Task: estimate the PBEsol result for CsLiTe (space group P4/nmm) (remark: without LO-TO splitting).
Answer: highest phonon wavenumber at q = 0 (without LO–TO splitting) 311 cm-1

Q: What does MACE-MPA-0 (machine-learned potential) give for BaGeP2S8 (space group C2/m) (remark: without LO-TO splitting)?
A: The highest phonon wavenumber at q = 0 (without LO–TO splitting) is 504 cm-1.

Task: estimate the PBEsol result for B2NP (space group P-4m2) (-1.5% biaxial strain parallel to (110)) (remark: without LO-TO splitting).
Answer: highest phonon wavenumber at q = 0 (without LO–TO splitting) 994 cm-1

Q: What does r2SCAN give for Ga2NP (space group P-4m2) (remark: without LO-TO splitting)?
A: The highest phonon wavenumber at q = 0 (without LO–TO splitting) is 551 cm-1.

Task: estimate the PET-OMat-S+D3(BJ) (machine-learned potential) result for COSe (space group R3m) (remark: without LO-TO splitting).
Answer: highest phonon wavenumber at q = 0 (without LO–TO splitting) 1988 cm-1

Q: What does HSE03 give for MoRu2Ni (space group P4/mmm) (remark: without LO-TO splitting)?
A: The highest phonon wavenumber at q = 0 (without LO–TO splitting) is 238 cm-1.

Task: estimate the r2SCAN result for YPb2 (space group Cmcm) (+1.5% (100) biaxial strain, out-of-plane dimension fixed) (remark: without LO-TO splitting).
Answer: highest phonon wavenumber at q = 0 (without LO–TO splitting) 143 cm-1

Task: estimate the r2SCAN result for CsScS2O8 (space group P-3m1) (remark: without LO-TO splitting).
Answer: highest phonon wavenumber at q = 0 (without LO–TO splitting) 1289 cm-1

Task: estimate the PBEsol result for Nb4CuGa (space group I422) (remark: without LO-TO splitting).
Answer: highest phonon wavenumber at q = 0 (without LO–TO splitting) 289 cm-1

Task: estimate the HSE06 result for MgBi4O8 (space group P-1) (+2% biaxial strain in the (001) plane) (remark: without LO-TO splitting).
Answer: highest phonon wavenumber at q = 0 (without LO–TO splitting) 579 cm-1

Task: estimate the MACE-MPA-0 (machine-learned potential) result for Cd3ZnSeTe3 (space group Cm) (remark: without LO-TO splitting).
Answer: highest phonon wavenumber at q = 0 (without LO–TO splitting) 168 cm-1

As measured, BaSi2 (orthorhombic, Pnma) has a highest zone-centre phonon of 486 cm⁻¹ (film, Raman microscopy).
Task: estimate the SevenNet-0 (machine-learned potential) result for trigonal BaSi2 (space group P-3m1) (remark: doubtful: it relaxed to a cell whose proportions differ from the given one's by over 8%; without LO-TO splitting).
Answer: highest phonon wavenumber at q = 0 (without LO–TO splitting) 256 cm-1

Q: What does SevenNet-0 (machine-learned potential) give for SrCuGe2Si (space group I4mm) (remark: without LO-TO splitting)?
A: The highest phonon wavenumber at q = 0 (without LO–TO splitting) is 298 cm-1.

Task: estimate the r2SCAN result for MgHgBeS3 (space group Imm2) (-1.5% biaxial strain in the (001) plane) (remark: without LO-TO splitting).
Answer: highest phonon wavenumber at q = 0 (without LO–TO splitting) 544 cm-1

Task: estimate the rVV10 result for Zr3S2Se4 (space group P-3m1) (remark: without LO-TO splitting).
Answer: highest phonon wavenumber at q = 0 (without LO–TO splitting) 306 cm-1

Task: estimate the SevenNet-l3i5+D3(BJ) (machine-learned potential) result for Sr2Mg3O5 (space group Immm) (-0.8% axial strain in the [001] direction) (remark: without LO-TO splitting).
Answer: highest phonon wavenumber at q = 0 (without LO–TO splitting) 591 cm-1

Q: What does r2SCAN give for SnB2ZrS3O3 (space group P1) (remark: without LO-TO splitting)?
A: The highest phonon wavenumber at q = 0 (without LO–TO splitting) is 1306 cm-1.

Task: estimate the r2SCAN result for D022 TaAl3 (-1.5% (100) biaxial strain, out-of-plane dimension fixed) (remark: without LO-TO splitting).
Answer: highest phonon wavenumber at q = 0 (without LO–TO splitting) 384 cm-1

Task: estimate the r2SCAN result for SnHfSi2O8 (space group Cmmm) (remark: without LO-TO splitting).
Answer: highest phonon wavenumber at q = 0 (without LO–TO splitting) 872 cm-1

Q: What does PET-OMat-S (machine-learned potential) give for NbTaW2Si2 (space group Fmm2) (fixed HfTaW2Si2 cell) (remark: without LO-TO splitting)?
A: The highest phonon wavenumber at q = 0 (without LO–TO splitting) is 442 cm-1.

Q: What does PET-OMat-S (machine-learned potential) give for In2S2Se (space group Cc) (remark: without LO-TO splitting)?
A: The highest phonon wavenumber at q = 0 (without LO–TO splitting) is 335 cm-1.

Q: What does PBEsol give for Cd3Ga3Bi3SeS2 (space group Cm) (remark: without LO-TO splitting)?
A: The highest phonon wavenumber at q = 0 (without LO–TO splitting) is 291 cm-1.

In the lab, unstrained SiO2 (P42/mnm) shows a highest zone-centre phonon of 966.2 cm⁻¹ (Raman).
Q: What does r2SCAN give for β-cristobalite SiO2 (space group I-42d) (+3% biaxial strain parallel to (110)) (remark: without LO-TO splitting)?
A: The highest phonon wavenumber at q = 0 (without LO–TO splitting) is 1144 cm-1.

Task: estimate the optB88-vdW result for Hf2ZrIn (space group P4/mmm) (remark: without LO-TO splitting).
Answer: highest phonon wavenumber at q = 0 (without LO–TO splitting) 169 cm-1